A-type Y2O3 [P-3m1], at 10 GPa by GLLB-SC → calculated band gap 7.62 eV [measured: Y2O3 (cubic, Ia-3) at ambient pressure: band gap 5.6 eV]
rhombohedral perovskite NbKO3 by RPBE → mean electron effective mass 0.93 electron masses
TiBaO3 [I4/m], (001) biaxial strain, ε = +1% by DFT (r2SCAN) → calculated smallest direct gap 2.955 eV [measured: unstrained TiBaO3 (tetragonal, P4mm): smallest direct gap 3.05 eV (single crystal, 298 K, from k^2 extrapolation, optical absorption edge)]
cubic perovskite LaScO3 by DFT (PBEsol) → Poisson's ratio (Hill average) 0.263, longitudinal speed of sound in a polycrystal 7.137 km/s, transverse speed of sound in a polycrystal 4.045 km/s, elastic Debye temperature 568.4 K
CsNaPb2I6 [P4/mmm] by PET-OMAD-S (machine-learned potential) → lowest optical phonon at the zone centre (negative if imaginary) -73.00 cm⁻¹
SnSi3CGe3 [Cm], uniaxial [100] strain of +2% by DFT (PBEsol) → lattice constant a 7.816 Å, lattice constant b 7.593 Å, lattice constant c 6.489 Å, density 4.614 g/cm³, mean distance to the nearest neighbour 2.144 Å, shortest distance from Sn to its first shell of neighbours 2.262 Å
AuGaSTe [Fmmm] by DFT (r2SCAN) → density of states within about 0.2 eV of the Fermi level 0.573 states/eV per atom
Pd4Au3Ag2Sn3 [P-3m1], +2.4% biaxial strain in the (11-20) plane, other dimensions held by DFT (r2SCAN) → mean distance to the nearest neighbour 2.800 Å, shortest distance from Ag to its first shell of neighbours 2.832 Å, longest distance from Ag to its first shell of neighbours 3.393 Å
AuAsTe2 [P3m1] by DFT (PBEsol) → formation energy 0.13 eV per atom
MgI2 [R-3m], (0001) plane strained biaxially by -2.4%, remaining dimensions unchanged by PBE+D3(BJ) → energy relative to the unstrained cell 8.504 meV/atom, mean in-plane stress, positive in tension -1.716 GPa
RuPdGe [P4/nmm] by DFT (PBEsol) → density of states within about 0.2 eV of the Fermi level 1.224 states/eV per atom, spin polarisation near the Fermi level -0.65 %
NiRuGe2 [P21], (010) biaxial strain, ε = -3% by AM05 (remark: doubtful) → density of states within about 0.2 eV of the Fermi level 0.177 states/eV per atom
cubic TaBiBa2O6 by PET-MAD-S 1.6+D3(BJ) (machine-learned potential) (remark: without LO-TO splitting) → highest zone-center phonon frequency 792 cm⁻¹
Ge3SiO8 [P2], uniaxial [100] strain of +4.5% by rigid-ion Morse (force field) → energy relative to the unstrained cell 21.02 meV/atom, uniaxial stress, positive in tension 16.30 GPa
AgMo7 [C2/m] by DFT (PBEsol) → formation energy 0.24 eV per atom
Pb2FeNbO6 [P4/mmm], +0.75% biaxial strain in the (100) plane by DFT (PBEsol) → lattice constant c 7.966 Å, density 8.764 g/cm³, mean distance to the nearest neighbour 2.106 Å, shortest distance from O to its first shell of neighbours 1.968 Å, longest distance from O to its first shell of neighbours 2.007 Å, strain normal to the (100) plane -0.452 % [measured: unstrained PbNb0.5Fe0.5O3 (alloy, rhombohedral perovskite, R3m): density 8.47 g/cm³ (ceramic, 298 K, X-ray density, X-ray diffraction)]
demicheleite-(Br) (BiSBr) by CHGNet 0.3.0+D3(BJ) (machine-learned potential) (remark: doubtful: it relaxed to a cell whose proportions differ from the given one's by over 8%; without LO-TO splitting) → highest zone-center phonon frequency 226 cm⁻¹ [measured: highest zone-centre phonon 287 cm⁻¹ (at room temperature, by Raman spectroscopy, on crystals)]
Mo2NbY [P2/m] by DFT (PBE) → volume 19.3 Å³ per atom
GaTe, ultrathin sheet by PBE+D4 (remark: without LO-TO splitting) → highest zone-center phonon frequency 285 cm⁻¹
Fe6HfGe6 [P6/mmm], ISPIN = 1 by DFT (PBEsol) (remark: doubtful) → density of states within about 0.4 eV of the Fermi level 1.372 states/eV per atom
NiAs-type CrSb, FM spin arrangement by DFT (LDA) → calculated band gap 0.00 eV [measured: CrSb (P63/mmc): band gap 0 eV (metallic, no gap)]
NiAs-type MoN [P63/mmc] by PET-OMAD-S (machine-learned potential) → lowest optical phonon at the zone centre (negative if imaginary) 175.4 cm⁻¹
TiSi [Cmmm], (010) plane strained biaxially by +1%, remaining dimensions unchanged by DFT (PBEsol) → density of states within about 0.2 eV of the Fermi level 0.546 states/eV per atom, mean Fermi velocity 4.371 10⁵ m/s, energy relative to the unstrained cell 2.307 meV/atom, mean in-plane stress, positive in tension 3.475 GPa
TaZrBa2O6 [P4/mmm] by DFT (PBE) → density of states within about 0.2 eV of the Fermi level 0.188 states/eV per atom